DFT results

compound & symmetry & case & method & remark & mean atomic volume [Å³ per atom] & experiment \\
\hline
CuFeAg$_2$Sb$_2$O$_8$ & P$\bar{4}$ & - & PET-OMat-S (machine-learned potential) & doubtful: it relaxed to a cell whose proportions differ from the given one's by over 8% & 16.3 & - \\
Te & Pm$\bar{3}$m & at 1.5 GPa & PET-OMat-S (machine-learned potential) & - & 31.8 & Te (P3121) at ambient pressure: volume = 33.99 Å³/atom (diffraction) \\